First-principles data

Crystal	Symmetry	Case	Method	Remark	Result	expt.
21R-carborundum	-	palladium-for-silicon substitution (site 7 of 7), x_Pd = 4.76%	r2SCAN+rVV10	-	computed largest spacing between adjacent energy levels near the Fermi level 0.665 eV	undoped SiC (21R, R3m): band gap = 2.86 eV (4.2 K, indirect, exciton gap (exciton binding energy not added))
chalcopyrite magnesium silicon diphosphide	-	ruthenium-for-silicon substitution, 1-in-10 replacement	HSE06	-	computed largest spacing between adjacent energy levels near the Fermi level 1.392 eV; computed HOMO-LUMO energy gap ΔEHL 1.392 eV	undoped MgSiP2 (I-42d): band gap = 2.2 eV
rhombohedral WYN3	R3c, no. 161	-	r2SCAN50	-	computed largest spacing between adjacent energy levels near the Fermi level 5.175 eV; computed HOMO-LUMO energy gap ΔEHL 5.175 eV	-
orthorhombic SnCa3F2	Cmcm, no. 63	-	HSE06	-	computed largest spacing between adjacent energy levels near the Fermi level 1.461 eV; computed HOMO-LUMO energy gap ΔEHL 1.461 eV	-
monoclinic Ga2AsSb	Cm, no. 8	-	r2SCANh	-	computed largest spacing between adjacent energy levels near the Fermi level 0.293 eV; computed HOMO-LUMO energy gap ΔEHL 0.293 eV	GaAs0.5Sb0.5 (alloy, F-43m): band gap = 0.81 eV
orthorhombic Ga2In3P2As3	Imm2, no. 44	-	HSEsol	-	computed largest spacing between adjacent energy levels near the Fermi level 1.025 eV; computed HOMO-LUMO energy gap ΔEHL 1.025 eV	-
In2Si2O7	Fd-3m	Cd substituting for Si, 1 in 8	M06-SX	-	computed largest spacing between adjacent energy levels near the Fermi level 2.489 eV; computed HOMO-LUMO energy gap ΔEHL 1.218 eV; total magnetization of the cell 2 μB; max. atomic spin moment ms 0.245 μB	-
monoclinic Zn7MgO8	Cm, no. 8	neutral missing zinc atom (site 6 of 7), 32-atom host supercell	HSE06	-	computed largest spacing between adjacent energy levels near the Fermi level 1.866 eV; computed HOMO-LUMO energy gap ΔEHL 0.339 eV; total magnetization of the cell 2 μB; max. atomic spin moment ms 0.520 μB	-
tetragonal ZnAg2Cl4	I-4, no. 82	neutral missing silver atom (site 1 of 2), 35-atom host supercell	r²SCAN	-	computed largest spacing between adjacent energy levels near the Fermi level 3.031 eV; computed HOMO-LUMO energy gap ΔEHL 0.000 eV	-
trigonal PtHfS2Se2	P3m1, no. 156	-	DSH+SOC	-	computed largest spacing between adjacent energy levels near the Fermi level 0.910 eV; computed HOMO-LUMO energy gap ΔEHL 0.910 eV	-
tetragonal SnSi5C6	P-4m2, no. 115	neutral interstitial hydrogen atom, 48-atom host supercell	HSE06	-	computed largest spacing between adjacent energy levels near the Fermi level 1.527 eV; computed HOMO-LUMO energy gap ΔEHL 0.000 eV	-
triclinic Bi3O5	P-1, no. 2	tin-for-bismuth substitution (site 1 of 4), 1-in-12 replacement	r²SCAN	-	computed largest spacing between adjacent energy levels near the Fermi level 0.904 eV; computed HOMO-LUMO energy gap ΔEHL 0.412 eV	-
wurtz-kesterite FeAg2SiS4	-	-	HSE06	-	computed largest spacing between adjacent energy levels near the Fermi level 2.604 eV; computed HOMO-LUMO energy gap ΔEHL 2.604 eV; max. atomic spin moment ms 3.542 μB	-
monoclinic CdAg2SiS3Te	Cm, no. 8	phosphorus-for-tellurium substitution, 1-in-4 replacement	HSE06	-	computed largest spacing between adjacent energy levels near the Fermi level 1.429 eV; computed HOMO-LUMO energy gap ΔEHL 0.000 eV	-
rhombohedral SrTiO3 (strontium titanium trioxide)	R-3c, no. 167	neutral missing oxygen atom, 40-atom host supercell	HSE06	-	computed largest spacing between adjacent energy levels near the Fermi level 2.063 eV; computed HOMO-LUMO energy gap ΔEHL 0.000 eV; max. atomic spin moment ms 0.163 μB	undoped SrTiO3 (Pm-3m): band gap = 3.2 eV (298 K)
tetragonal CoHgC4N4Se4	I-4, no. 82	boron-for-carbon substitution, x_B = 12.5%	PBEsol	doubtful	computed largest spacing between adjacent energy levels near the Fermi level 0.675 eV	-